First-principles data

Ga4TeSe3 (P3m1), -1.5% uniaxial strain along [1-100] by PBE+D4 => mh* (harmonic average over directions) 0.198 m_0
LaNbO4 (I41/a), +1.5% biaxial strain in the (001) plane by PBE => volume per atom 15 Å^3/atom; vs experiment: unstrained LaNbO4 (C2/c): volume 13.95 Å³/atom (diffraction)
WS₂ (tungsten(IV) sulfide), 2D sheet by HSE06@PBE => calculated Eg (direct) 2.491 eV
Rh2NiCu (Cm), -1.5% uniaxial strain along [100] by PET-OMat-S (machine-learned potential) => volume per atom 13 Å^3/atom
EuPtGe₃ (#107) by PET-OMat-S (machine-learned potential) => formation energy -0.7 eV/atom
Ta₂MoHg (#225), pressurized to 8 GPa by r²SCAN => volume per atom 17 Å^3/atom
TiTa₂NbC₄ (#160), (0001)-plane biaxial strain: +1% by PBEsol => volume per atom 11 Å^3/atom
ordered Sr₀.₅Ba₀.₅HfO₃ (#123), -0.5% uniaxial deformation along [110] by LDA => energy relative to the unstrained structure 0.313 meV atom⁻¹, tension-positive uniaxial stress -1.298 GPa
VTaSi₂ (#65), in the HfTaSi₂ lattice by LDA => Fermi-surface average of vF 4.543 10⁵ m/s
Ca₂CoAg (#123), (001)-plane biaxial strain: +2% by revPBE => volume per atom 24 Å^3/atom
In6P5As (P-4m2) by PBEsol => electron band mass 0.03 m_0
Pd₃Ta (#139), in the Pd₃Cu lattice by MACE-MPA-0 (machine-learned potential) => lowest zone-centre optic mode frequency (negative when imaginary) 129.2 cm⁻¹
Li8HfO6 (R-3) by PBE => mh* (harmonic average over directions) 1.250 m_0
ordered Sc₀.₅Al₀.₂₅In₀.₂₅N (#74), Imma ordering, 62% unlike pairs by rev-vdW-DF2 (remark: doubtful: it includes the strain energy of another functional's geometry) => formation energy -1.3 eV/atom
BiI₃ (bismuth(III) iodide), 2D sheet by HSE06 => ionization potential (IP) 7.2 eV
Mg₄CBr₄ (#139), pressurized to 1.5 GPa by HSE06@PBE => calculated Eg (direct) 1.886 eV
AlInGa4N6 (Cm), +1.5% shear strain between [100] and [010] by AM05 => calculated VBM–CBM gap 1.6 eV
ordered Sn₀.₂₅Si₁.₂₅Ge₀.₅C (#156) by PBE => formation energy 0.3 eV/atom
ordered Ga₀.₅Al₀.₅As₀.₅Sb₀.₅ (#24) by PET-OMAD-S (machine-learned potential) => B0 56 GPa
Sr3AsSb (Pm-3m) by PBEsol => formation energy -0.9 eV/atom
La₂Si₂O₇ (lanthanum pyrosilicate) (#11), (001)-plane biaxial strain: +1.5% by PBEsol => mh* (harmonic average over directions) 1.959 m_0, energy relative to the unstrained structure 3.629 meV atom⁻¹, avg. in-plane stress (+ = tension) 2.637 GPa
θ-tantalum(III) nitride by PBE (remark: without LO-TO splitting) => highest optical phonon frequency at Γ 530 cm⁻¹
Mg₄Fe₂O₇ (#64) by PBE+U => formation energy -2.3 eV/atom
ordered CuIn₀.₅Al₀.₅O₂ (#164) by SevenNet-l3i5 (machine-learned potential) => single-crystal elastic constant C44 27.78 GPa